Calculated properties

| Crystal | Symmetry | Case | Theory | Remark | Result | experiment |
|---|---|---|---|---|---|---|
| trigonal CoCu | P3m1, no. 156 | same cell size and shape as RhCo | DFT-LDA | - | calculated band gap Eg 0.00 eV | - |
| orthorhombic AlCuCoTa | Pmm2, no. 25 | - | r2SCAN meta-GGA | - | crystal density 10.12 g cm⁻³; avg. NN distance rNN 2.429 Å; a 2.716 Å; b-axis length 3.885 Å; c-axis lattice parameter 5.136 Å; ⟨dNN⟩ (Ta site, 12-fold coordination) 2.716 Å | - |
| monoclinic MoWS2Se2 | Cm, no. 8 | ε_biax = -0.5% in the (100) plane | PBE+D3(BJ) | - | energy relative to the unstrained structure 0.867 meV per atom; mean in-plane stress σ∥ (positive = tensile) -1.309 GPa | - |
| rhombohedral Lu2YLaO6 | R32, no. 155 | - | HSE06 hybrid DFT | - | calculated Eg (direct) 5.496 eV | - |
| hexagonal MoWN2Cl2 | P-6m2, no. 187 | - | PBE+D3(BJ) | - | atomic volume 13.6 Å³/atom | - |
| ordered W0.75Mo0.25S2 | - | sheet | DFT (PBE) | - | calculated Eg (direct) 1.906 eV | - |
| monoclinic Mo2W2Se3Te5 | Pm, no. 6 | - | PBE+D3(BJ) | - | minimum first-shell distance around Se 2.526 Å; longest Se bond length in the first coordination shell 2.672 Å | - |
| trigonal InCuBr4 | P3m1, no. 156 | - | PBE+D3(BJ) | - | magnetic moment 0.09 μB per atom | - |
| orthorhombic Cu2CdZnF8 | Cmme, no. 67 | - | r2SCANh | - | calculated band gap Eg 3.72 eV | - |
| cubic lead metagermanate | Pm-3m, no. 221 | - | DFT-LDA | - | a 3.808 Å; crystal density 9.858 g cm⁻³; avg. NN distance rNN 2.062 Å | PbGeO3 (phase not stated): density 6.54 g/cm³ (single crystal) |
| WMoS4 | P-6m2 | +3% biaxial strain in the (0001) plane | GW (G₀W₀@PBE) | - | calculated band gap Eg 0.94 eV | unstrained WMoS4 (alloy, P63/mmc): band gap 1.4 eV (photoluminescence at ambient conditions) |
| LaRhGe3 | I4mm | +2.4% biaxial strain in the (110) plane | MACE-MPA-0 (machine-learned potential) | - | atomic volume 20.8 Å³/atom | - |
| rhombohedral NbTi2Zr4N7 | R-3m, no. 166 | ε_biax = -1% in the (0001) plane | MACE-MPA-0 (machine-learned potential) | - | atomic volume 11.2 Å³/atom | - |
| rocksalt tantalum monocarbide | - | - | DFT (PBE) | without LO-TO splitting | maximum zone-center phonon frequency (no LO-TO splitting) 543 cm⁻¹ | - |
| orthorhombic Ti2CSi | Pmmn, no. 59 | - | DFT (PBE) | - | E_form -0.58 eV/atom | - |
| GeBiSbTe4 | - | sheet | HSE06@PBE | - | calculated band gap Eg 1.21 eV | - |